Simulation summary

1. Ba2YO3F (P4/nmm): HSE06 volume 18.6 A^3/atom
2. CdZnSSe (Cm, No. 8), at p = 1.5 GPa: PBEsol volume 22.9 A^3/atom
3. Al4AsS3 (I4/mmm, No. 139), under uniaxial strain of +1.2% in the [001] direction: TM volume 17.0 A^3/atom
4. 3R-WS2 (R3m): vdW-DF-cx volume 17.7 A^3/atom; vs lab value: volume 17.74 Å³/atom (diffraction)